Computed values

With DFT (r2SCAN), we obtain for C4H3CuI2N2 (P212121) a r2SCAN gap without SOC of 1.10 eV.
With DFT (r2SCAN), we obtain for CeRhAs (Pnma, #62) a bulk modulus of 105 GPa. When it is measured, the bulk modulus is 70 GPa (250 K, synchrotron powder XRD in a diamond anvil cell to 2.5 GPa).
With hybrid DFT (HSE06), we obtain for Hg3ZnS4 (P-43m) a theoretical smallest direct band-gap energy Eg,dir of 1.04 eV, a theoretical band-gap energy (incl. SOC) of 1.04 eV and a theoretical minimum vertical band gap in the presence of SOC of 1.04 eV.
With DFT (r2SCAN), we obtain for Y2RhIrSi2 (Pmc21) an average Bader volume of Y of 14.4 Å^3, an average Bader volume of Rh of 21.5 Å^3, an average Bader volume of Ir of 24.5 Å^3 and an average Bader volume of Si of 16.4 Å^3.
With DFT (r2SCAN), we obtain for Cu5GaP (P4/mmm, #123) a width of the hyperbolic frequency range of 0.00 eV and a mean ε2 over 800–2500 nm (interband only, no Drude term) of 28.
With r²SCAN shifted to the HSE06 gap, we obtain for Ca3C3Te (P-6m2, #187) a n(0) of 2.46, an ion-clamped dielectric constant of 6.05, a refractive index at 589 nm of 2.79, a long-wavelength birefringence of 0.549, an optical anisotropy Δn (589 nm) of 0.939 and a direct-transition absorption onset at α = 1 × 10⁴ cm⁻¹ of 2.53 eV.
With DFT (r2SCAN), we obtain for Sr2Pt4GaAl3 (P-4m2, #115) a resistivity × MFP, worst axis of 31.4 ×10⁻¹⁶ Ω m².
With DFT (r2SCAN), we obtain for Nb2V3Ge (P63/mmc, #194) an electronic DOS at the Fermi energy of 0.95 per eV per atom.